First-principles data

- alpha-tin, under an applied pressure of 3 GPa: DFT (LDA) lattice constant a 6.354 Å, density 6.147 g/cm³, mean distance to the nearest neighbour 2.751 Å, shortest distance from Sn to its first shell of neighbours 2.751 Å, longest distance from Sn to its first shell of neighbours 2.751 Å, change in volume -5.582 %; vs lab value: Sn (diamond, Fd-3m) at ambient pressure: a = 6.46 Å (gray tin); Sn (grey (diamond structure), Fd-3m) at ambient pressure: density = 5.7 g/cm³
- O4PbSn3, nanosheet: DFT (PBEsol) lattice constant a 4.053 Å, lattice constant b 7.137 Å, mean distance to the nearest neighbour 2.192 Å, height between the outermost atoms 2.411 Å
- LaSbIn2O6 (P-3m1), at 3 GPa: DFT (PBEsol) lattice constant a 3.721 Å, lattice constant c 12.27 Å, density 6.617 g/cm³, mean distance to the nearest neighbour 2.153 Å, shortest distance from In to its first shell of neighbours 2.083 Å, longest distance from In to its first shell of neighbours 2.148 Å
- CuLaSTe (P21/c), under biaxial strain of +0.75% in the (010) plane: DFT (r2SCAN) lattice constant a 6.559 Å, lattice constant b 7.747 Å, lattice constant c 7.567 Å, density 6.276 g/cm³, mean distance to the nearest neighbour 2.537 Å, shortest distance from La to its first shell of neighbours 2.886 Å; vs lab value: CuLaSTe (P21/c): a = 6.495, b = 7.769, c = 7.466 Å (153 K, X-ray diffraction, on the paper's own axes)
- high quartz (silica), under biaxial strain of +1% in the (11-20) plane: DFT (LDA) lattice constant a 5.066 Å, lattice constant c 5.585 Å, density 2.437 g/cm³, mean distance to the nearest neighbour 1.608 Å, shortest distance from Si to its first shell of neighbours 1.606 Å, longest distance from Si to its first shell of neighbours 1.609 Å; vs lab value: unstrained SiO2 (high quartz, P6222): a = 4.999, c = 5.457 Å; unstrained SiO2 (β-quartz, P6222): density = 2533 kg/m³ (high-temperature phase)
- ordered Hf0.5Zr0.5Se2, nanosheet, -1.5% uniaxial strain along the shortest lattice vector: DFT (PBEsol) lattice constant a 3.677 Å, lattice constant b 6.461 Å, mean distance to the nearest neighbour 2.656 Å, height between the outermost atoms 3.173 Å, shortest distance from Hf to its first shell of neighbours 2.653 Å, longest distance from Hf to its first shell of neighbours 2.658 Å
- Ir6Pt (R-3m), +0.5% [0001] uniaxial strain: DFT (PBE) lattice constant a 2.742 Å, lattice constant c 47.32 Å, density 21.80 g/cm³, mean distance to the nearest neighbour 2.725 Å, shortest distance from Pt to its first shell of neighbours 2.742 Å, longest distance from Pt to its first shell of neighbours 2.810 Å
- Nd2Os3Co2C4 (Pbam): DFT (PBE) lattice constant a 9.658 Å, lattice constant b 10.81 Å, lattice constant c 3.188 Å
- C2N3Nb5 (Immm), under biaxial strain of +2.4% in the (001) plane: DFT (PBE) lattice constant a 3.215 Å, lattice constant b 4.533 Å, lattice constant c 15.53 Å, density 7.785 g/cm³, mean distance to the nearest neighbour 2.214 Å, shortest distance from N to its first shell of neighbours 2.230 Å
- C3Ge3PbSi5 (P3m1): DFT (PBEsol) lattice constant a 3.593 Å, lattice constant c 18.02 Å, density 4.960 g/cm³, mean distance to the nearest neighbour 2.084 Å, shortest distance from Si to its first shell of neighbours 1.871 Å, longest distance from Si to its first shell of neighbours 2.374 Å
- Si4TaTiZr2 (Pmm2): DFT (PBEsol) lattice constant a 3.716 Å, lattice constant b 7.623 Å, lattice constant c 4.583 Å, density 6.697 g/cm³, mean distance to the nearest neighbour 2.660 Å
- In5P4As (Imm2), +3% uniaxial strain along [010]: DFT (PBE) lattice constant a 4.247 Å, lattice constant b 21.87 Å, lattice constant c 5.903 Å, density 4.682 g/cm³, mean distance to the nearest neighbour 2.598 Å, shortest distance from P to its first shell of neighbours 2.589 Å
- BiFe2O6Ti (R3), +0.8% [1-100] uniaxial strain: DFT (PBEsol) (remark: not the ground state) lattice constant a 5.319 Å, lattice constant c 14.15 Å, density 6.716 g/cm³, mean distance to the nearest neighbour 1.977 Å, shortest distance from Fe to its first shell of neighbours 1.943 Å, mean transverse strain -0.311 %
- Cs2NiO2 (I4/mmm): DFT (PBEsol) lattice constant a 4.353 Å, lattice constant c 13.39 Å, density 4.665 g/cm³, mean distance to the nearest neighbour 2.219 Å, shortest distance from Cs to its first shell of neighbours 3.025 Å, longest distance from Cs to its first shell of neighbours 3.093 Å; vs lab value: a = 4.407, c = 13.561 Å (298 K, powder X-ray diffraction)
- barium chloride (Pnma), under biaxial strain of -2.25% in the (100) plane: DFT (PBEsol) lattice constant a 7.940 Å, lattice constant b 4.570 Å, lattice constant c 9.121 Å, density 4.179 g/cm³, mean distance to the nearest neighbour 3.037 Å, shortest distance from Cl to its first shell of neighbours 2.975 Å; vs lab value: BaCl2 (Pnma): a = 7.878, b = 4.736, c = 9.436 Å (polycrystal, 295 K, X-ray diffraction, on the paper's own axes); unstrained BaCl2 (Pnma): density = 3.9 g/cm³ (298 K)
- Si4Ta3Zr (Pmm2): DFT (LDA) lattice constant a 3.384 Å, lattice constant b 7.840 Å, lattice constant c 4.796 Å, density 9.741 g/cm³, mean distance to the nearest neighbour 2.629 Å, shortest distance from Si to its first shell of neighbours 2.609 Å
- AgCdIrSn (P21), under biaxial strain of -0.8% in the (100) plane: DFT (PBE) lattice constant a 5.245 Å, lattice constant b 5.335 Å, lattice constant c 5.498 Å, density 11.56 g/cm³, mean distance to the nearest neighbour 2.713 Å, shortest distance from Ag to its first shell of neighbours 2.697 Å
- As4Ba2Co2OTi2 (I4/mmm), under biaxial strain of +2.4% in the (001) plane: DFT (PBE) lattice constant a 4.135 Å, lattice constant c 26.37 Å, density 5.921 g/cm³, mean distance to the nearest neighbour 2.538 Å, shortest distance from Ti to its first shell of neighbours 2.068 Å, longest distance from Ti to its first shell of neighbours 2.068 Å
- Au9Cd13Eu4 (P-6m2): PBE+U lattice constant a 12.86 Å, lattice constant c 4.438 Å
- Ba2ZrPbO6 (P4/mmm), -1% uniaxial strain along [001]: DFT (PBEsol) lattice constant a 4.241 Å, lattice constant c 8.336 Å, density 7.410 g/cm³, mean distance to the nearest neighbour 2.265 Å, shortest distance from Zr to its first shell of neighbours 2.039 Å, longest distance from Zr to its first shell of neighbours 2.121 Å
- Li2TaNbO6 (R3): DFT (PBEsol) lattice constant a 5.130 Å, lattice constant c 13.78 Å, density 6.088 g/cm³, mean distance to the nearest neighbour 1.926 Å
- Pb2CuCdO4 (P4/mmm): DFT (PBE) lattice constant a 3.858 Å, lattice constant c 9.244 Å, density 7.896 g/cm³, mean distance to the nearest neighbour 2.124 Å
- MgS3TeZn3 (P3m1): DFT (PBEsol) lattice constant a 3.970 Å, lattice constant c 12.97 Å, density 4.169 g/cm³, mean distance to the nearest neighbour 2.376 Å, shortest distance from Zn to its first shell of neighbours 2.302 Å, longest distance from Zn to its first shell of neighbours 2.623 Å
- HfO8Ti2W (Pm), under biaxial strain of +1% in the (001) plane: DFT (PBEsol) lattice constant a 4.768 Å, lattice constant b 3.023 Å, lattice constant c 9.311 Å, density 7.253 g/cm³, mean distance to the nearest neighbour 1.969 Å, shortest distance from Ti to its first shell of neighbours 1.923 Å
- ordered Ge0.75Si0.25 (C2/m), under biaxial strain of -0.8% in the (100) plane: DFT (PBEsol) lattice constant a 7.941 Å, lattice constant b 7.886 Å, lattice constant c 6.823 Å, density 4.663 g/cm³, mean distance to the nearest neighbour 2.389 Å, shortest distance from Ge to its first shell of neighbours 2.396 Å
- CHoMn2Sb (Cmcm): DFT (PBE) lattice constant a 3.726 Å, lattice constant b 11.82 Å, lattice constant c 7.353 Å
- beta-FeB (Pnma), no spin: DFT (PBE) lattice constant a 5.195 Å, lattice constant b 3.097 Å, lattice constant c 3.897 Å, density 7.061 g/cm³, mean distance to the nearest neighbour 1.965 Å; vs lab value: FeB (Pnma): a = 5.51, b = 2.95, c = 4.06 Å (powder, room-temperature XRD, on the paper's own axes), density = 6.75 g/cm³
- Cd2Mg2Se3Te (Cm): DFT (PBE) lattice constant a 14.59 Å, lattice constant b 4.408 Å, lattice constant c 7.583 Å, density 4.417 g/cm³, mean distance to the nearest neighbour 2.648 Å, β of the conventional cell 100.3 °
- HfSi8TaTi2 (Pm), under an applied pressure of 6 GPa: DFT (r2SCAN) lattice constant a 7.064 Å, lattice constant b 3.562 Å, lattice constant c 7.034 Å, density 6.588 g/cm³, mean distance to the nearest neighbour 2.485 Å, shortest distance from Ta to its first shell of neighbours 2.595 Å
- CuSe (P4/nmm), +0.8% uniaxial strain along [110]: PBE+D3(BJ) lattice constant a 3.719 Å, lattice constant c 5.226 Å, density 6.550 g/cm³, mean distance to the nearest neighbour 2.426 Å, shortest distance from Cu to its first shell of neighbours 2.426 Å, longest distance from Cu to its first shell of neighbours 2.644 Å; vs lab value: unstrained CuSe (α, klockmannite, P63/mmc): density = 6.03 g/cm³ (directly measured density)
- LaLuCO (R3m): DFT (PBEsol) lattice constant a 3.551 Å, lattice constant c 17.59 Å, density 8.865 g/cm³, mean distance to the nearest neighbour 2.458 Å
- MoNbSe4 (Cm): r2SCAN+D3(BJ) lattice constant a 12.80 Å, lattice constant b 3.389 Å, lattice constant c 5.873 Å, density 6.658 g/cm³, mean distance to the nearest neighbour 2.546 Å, β of the conventional cell 98.86 °